MACE-MPA-0 (machine-learned potential) predicts that ErOH in F$\bar{4}$3m, #216 (remark: doubtful: the cell is unstable against strain in DFT) has a shear modulus (Hill average) of 70.08 GPa, a Young's modulus (Hill average) of 178.5 GPa, an elastic constant C11 of 237.8 GPa, an elastic constant C12 of 78.13 GPa, an elastic constant C44 of 64.25 GPa and a Poisson's ratio (Hill average) of 0.274. DFT-HSE06 gives Zr$_{6}$GeSb$_{2}$ in P$\bar{6}$2m, #189 (P$\bar{6}$2m-type order, 42% pairs of dissimilar atoms) a calculated band gap of 0.00 eV. GAM predicts that Ta$_{6}$V$_{2}$Pd in Immm, #71 has a density of states within about 0.2 eV of the Fermi level of 0.972 states/eV per atom. DFT-r2SCAN gives ZnAsP in P3m1, #156 (lattice parameters set to ZnSbP values) a density of states within about 0.2 eV of the Fermi level of 0.336 states/eV per atom and a mean Fermi velocity of 7.733 10⁵ m/s. DFT-r2SCAN gives NaBe$_{4}$As$_{3}$ in P4/mmm, #123 a mean electron mass of 0.41 electron masses. DFT-PBEsol gives Y$_{4}$Hf$_{3}$Zr$_{3}$O$_{18}$ in Cm, #8 a volume of 13.9 Å³ per atom. B1WC predicts that AgCu$_{2}$AsS$_{4}$ in Pmn2$_{1}$, #31 has a calculated smallest direct gap of 1.249 eV. DFT-PBEsol predicts that ZrSiGe$_{2}$ in Pmm2, #25 has a density of states within about 0.2 eV of the Fermi level of 0.464 states/eV per atom. LDA+U gives CrF$_{6}$ in R$\bar{3}$, #148 (at p = 2 GPa) a calculated smallest direct gap of 2.098 eV. SG4 predicts that beta-NbPt$_{3}$ has a volume of 15.3 Å³ per atom. In the lab, it shows a volume of 15.35 Å³/atom (diffraction). rMS-RPBEl predicts that Fe$_{2}$Pd$_{4}$SeS$_{3}$ in Cm, #8 has a density of states within about 0.2 eV of the Fermi level of 0.493 states/eV per atom. DFT-PBEsol predicts that Pb$_{2}$Pt$_{2}$SSe$_{3}$ in P4mm, #99 has an energy of formation of -0.28 eV per atom. r2SCAN+rVV10 gives gamma-FeSi$_{2}$ a density of states within about 0.2 eV of the Fermi level of 0.838 states/eV per atom, a mean Fermi velocity of 4.298 10⁵ m/s and an energy relative to the Cmce structure of 220.5 meV/atom. DFT (LDA) predicts that GeSc2S4 in Cmme (remark: doubtful) has a hole mass (harmonic mean over directions) of 0.295 m_e. DFT-r2SCAN predicts that nevskite (BiSe) (under +1.5% shear between [11$\bar{2}$0] and [0001]) has a calculated band gap of 0.00 eV. GW (G0W0@r2SCAN) predicts that HgI in I4/mmm, #139 (at p = 1 GPa) has a calculated smallest direct gap of 2.942 eV. DFT (LDA) predicts that PbGe$_{3}$Te$_{4}$ in R3m, #160 (at p = 3 GPa) has a calculated smallest direct gap of 0.449 eV. DFT-HSE06 predicts that FePd4Au in Pmmm (spins up-up-down-down) has a calculated band gap of 0.00 eV. DFT-PBEsol gives Al$_{7}$P$_{2}$As$_{3}$Sb$_{2}$ in R3m, #160 a volume of 23.9 Å³ per atom. DFT-HSE06 gives KRhS$_{2}$ in R3m, #160 a calculated band gap of 2.23 eV. DFT-HSE06 predicts that CoAl$_{2}$SO$_{8}$ in Cmmm, #65 (biaxially strained by +0.8% in the (001) plane) has a net moment of 0.08 μB per atom. evGW0@r2SCAN predicts that Al$_{3}$Ga$_{4}$P$_{6}$As in R3m, #160 has a calculated smallest direct gap of 2.522 eV. DFT-PBEsol gives FeRh$_{2}$S$_{4}$ in P$\bar{1}$, #2 a volume of 14.6 Å³ per atom. M05 gives C6H10Cl4N4Pt in P-1 (at 3 GPa) a calculated band gap of 5.16 eV. vdW-DF3-opt2 predicts that LiGaS2 in I-42d has a hole mass (harmonic mean over directions) of 0.587 m_e. DFT-PBEsol predicts that Hg$_{2}$SnS$_{2}$Te in I4/mmm, #139 (at p = 4.5 GPa) has a density of states within about 0.2 eV of the Fermi level of 0.297 states/eV per atom. DFT-r2SCAN predicts that Be$_{2}$Hg$_{2}$ZnTe$_{5}$ in I$\bar{4}$m2, #119 has a volume of 28.6 Å³ per atom. DFT-r2SCAN predicts that UPTe in I4/mmm, #139 (remark: doubtful) has an energy of formation of -0.96 eV per atom. DFT-PBEsol gives Fe$_{2}$InO in I4$_{1}$/amd, #141 (remark: not the ground state) a net moment of 0.00 μB per atom. DFT-r2SCAN predicts that Si$_{7}$GeSn$_{6}$ in Imm2, #44 (at p = 2 GPa) has a lattice constant a of 4.142 Å, a lattice constant b of 4.166 Å, a lattice constant c of 41.32 Å, a density of 4.573 g/cm³, a mean distance to the nearest neighbour of 2.513 Å and a shortest distance from Ge to its first shell of neighbours of 2.591 Å. PBEsol+SOC gives ZrSb in P213 (remark: doubtful: it includes the strain energy of another functional's geometry) an energy of formation of -0.80 eV per atom. r2SCAN+D3(BJ) gives GaAlSe$_{3}$ in Cmc2$_{1}$, #36 (biaxially strained by +1.2% in the (010) plane) a longest distance from Al to its first shell of neighbours of 2.661 Å and a strain normal to the (010) plane of -0.668 %.